1. PtPdGeSi (Pmc21): MACE-MPA-0 (machine-learned potential) formation energy -0.52 eV atom⁻¹
2. GaAlNAs (P3m1), neutral Ga-on-Al antisite (next to 4 N), 32-atom cell: rev-vdW-DF2 near-Fermi-level density of states (DOS, window half-width ≈ 0.4 eV) 0.104 states/eV per atom
3. MnP-type PdSi(100), thickness t = 8.3 Å: DFT (PBEsol) mean distance to the closest neighbouring atom 2.401 Å, extent of the slab's atomic coordinates along the surface normal 7.260 Å, minimum distance between any two atoms 2.360 Å
4. Hf$_{2}$CSi (Pmn2$_{1}$): PET-MAD-S 1.6 (machine-learned potential) formation energy -0.61 eV atom⁻¹
5. fcc Co: revPBE near-Fermi-level density of states (DOS, window half-width ≈ 0.4 eV) 1.107 states/eV per atom, degree of spin polarisation around E$_{F}$ -74.99 %, largest on-site spin moment 1.777 μB; vs observed: Co (cubic close-packed (fcc), nanocrystalline, Fm-3m): ordered moment = 1.8 μB (film, 21.6 nm, for Co, 300 K, SQUID magnetometry)
6. Sn$_{2}$ZnO$_{3}$ (P2$_{1}$/m): PBE+D3 hole eff. mass (directional harmonic avg.) 0.834 m_e
7. rock salt CsCl(001) (Fm$\bar{3}$m), thickness t = 13.8 Å: r2SCAN+D3(BJ) calculated band gap E$_{g}$ 5.44 eV; vs observed: bulk CsCl (CsCl type, Pm-3m): band gap = 8.3 eV (mostly low-temperature values)
8. AgBiPCl (R3m): r2SCAN+D3(BJ) a-axis lattice constant 3.906 Å, unit-cell edge length c 21.20 Å, volumetric mass density 6.814 g/cm3, mean distance to the closest neighbouring atom 2.714 Å, mean interlayer d-spacing 7.067 Å
9. SnSi$_{5}$ (P3m1): PBE0 (remark: doubtful: the step to a band edge, which was taken from another method's bands, may not hold here) calculated lowest direct bandgap 1.579 eV
10. BiSb$_{3}$S$_{3}$Te$_{3}$ (Cm): HSE06@PBE calculated lowest direct bandgap 0.525 eV
11. ordered Hf$_{0.5}$Zr$_{0.5}$Br$_{4}$ (P2), Te$_{Br}$ defect (site 2 of 4), substitution level 1/32: PBE0@PBE calculated energy gap between occupied and unoccupied states 1.870 eV, total magnetic moment per cell 1 μB, largest on-site spin moment 0.349 μB
12. ordered Ta$_{0.25}$Nb$_{0.75}$P (Pmm2), Hf$_{Nb}$ defect (site 3 of 3), -1.2% biaxial strain in the (010) plane ({100} in the parent tetragonal cell), 1/12 doping: DFT (PBEsol) ΔE$_{sub}$ -0.04 eV
13. RuNiSi$_{2}$(110) (P4/mmm), thickness t = 4.1 Å: AM05 work function Φ 4.85 eV
14. Ge2Sn5Si (R3m): GFN1-xTB (tight binding) V/N 29.5 Å³/atom
15. Ru2PAs (Pmn21), (100) surface, 8.0 Å film: DFT (PBEsol) calculated band gap E$_{g}$ 0.00 eV
16. HfTaAlC (P$\bar{3}$m1), neutral Al$_{Ta}$ defect, 32-atom supercell, referenced to the pure elements: DFT (PBE) ΔE$_{f}$ 1.85 eV
17. KCrO$_{2}$ (C2/m): DFT (PBEsol) largest on-site spin moment 3.026 μB
18. Hf$_{9}$Ta$_{3}$In$_{10}$ (C2/m): SevenNet-0 (machine-learned potential) V/N 22.1 Å³/atom
19. ordered Cd$_{0.5}$Hg$_{0.5}$S$_{0.5}$Se$_{0.5}$ (P3m1): DFT (PBE) a-axis lattice constant 4.307 Å, unit-cell edge length c 7.047 Å
20. CuPt-ordered GaAs$_{0.5}$Sb$_{0.5}$, Sn$_{Sb}$ defect, 14.3% Sn-doped: DFT-LDA near-Fermi-level density of states (DOS, window half-width ≈ 0.4 eV) 0.145 states/eV per atom
21. GaAlO$_{3}$(11$\bar{2}$0) (R$\bar{3}$), thickness t = 9.9 Å: DFT (PBEsol) E$_{vac}$ − E$_{VBM}$ 7.08 eV
22. ordered Hg$_{0.8}$Zn$_{0.2}$Te(100) (Imm2), thickness t = 4.5 Å: DFT (PBE) electron affinity χ 3.43 eV
23. PtTe (R$\bar{3}$m), 2D sheet, 1 ML: DFT (r2SCAN) work function Φ 4.77 eV
24. Hf$_{2}$Ta$_{3}$C$_{5}$ (C2/m), neutral V$_{Ta}$ defect (site 1 of 2), 30 atoms/cell: DFT (PBEsol) near-Fermi-level density of states (DOS, window half-width ≈ 0.4 eV) 0.275 states/eV per atom